Computed values

With vdW-DF-cx, we obtain for AuCuGe2 (P-3m1) a D(E) averaged from about 0.2 eV below to about 0.2 eV above EF of 0.349 states/eV per atom and a ⟨vF⟩ of 10.08 10⁵ m/s. With HSE, we obtain for GaSb2Sc (P3m1) a calculated direct band gap of 1.213 eV. With RPBE, we obtain for CrP2 (P6/mmm) (remark: not the ground state) a calculated bandgap of 0.00 eV. With PBE+D3(BJ), we obtain for antimony(III) sulfide (Sb2S3) (R-3m) a formation energy per atom of -0.35 eV per atom. When Sb2S3 (Pnma) is measured, the formation enthalpy is -36 kcal/mol, or -0.312 eV/atom (298 K). Calculations on ThCr2Si2-type BaCu2S2 with r²SCAN yield a V/N of 19.1 Å³ per atom. When BaCu2S2 (Pnma) is measured, the volume is 19.67 Å³/atom (diffraction). With SCAN, we obtain for MoN2Ti (P6_3/mmc) (P = 4 GPa) a D(E) averaged from about 0.2 eV below to about 0.2 eV above EF of 0.567 states/eV per atom. Calculations on ordered Hf0.5Zr0.5Zn3 (I4mm) with PET-OMat-S (machine-learned potential) yield a formation energy per atom of -0.18 eV per atom. With AM05, we obtain for VMoN2 (P4/mmm) a calculated bandgap of 0.00 eV. With r²SCAN, we obtain for YInAlN3 (P3m1) (-3% biaxial strain in the (0001) plane, other dimensions held) an electron effective mass m* of 0.47 mₑ. With GGA-PBE, we obtain for MgO3Zn2 (I-4m2) (+1% biaxial strain parallel to (100), zero out-of-plane strain) a calculated direct band gap of 1.435 eV. In the lab, MgO3Zn2 (alloy, P63mc) shows a band gap of 3.99 eV (film, optical transmission). Calculations on CrMoN2 (Cm) with WC (remark: doubtful: it includes the strain energy of another functional's geometry) yield a formation energy per atom of -0.59 eV per atom. With GGA-PBE, we obtain for iron pyrite (FeS2) (remark: without LO-TO splitting) an ω_max(Γ) of 427 cm^-1. When it is measured, the highest zone-centre phonon is 430 cm⁻¹ (pyrite, cubic, single crystal, 300 K, micro-Raman). Calculations on Al3BGa2P6 (P3m1) with PET-OMAD-S (machine-learned potential) yield a bulk modulus of 87 GPa. Calculations on CMoSZr (P6_3mc) (P3m1 ordering, 100% unlike pairs) with PET-MAD-S 1.6 (machine-learned potential) yield a V/N of 14.1 Å³ per atom. Calculations on CoIrRuW (Pmmm) (+0.75% strain applied along the [100] axis) with MACE-MPA-0 (machine-learned potential) yield a min. optical phonon freq. at Γ (imag. as negative) of 112.9 cm^-1. Calculations on K3Nb2O9Ta (P4mm) (+3% strain applied along the [110] axis) with GGA-PBEsol yield a V/N of 12.9 Å³ per atom.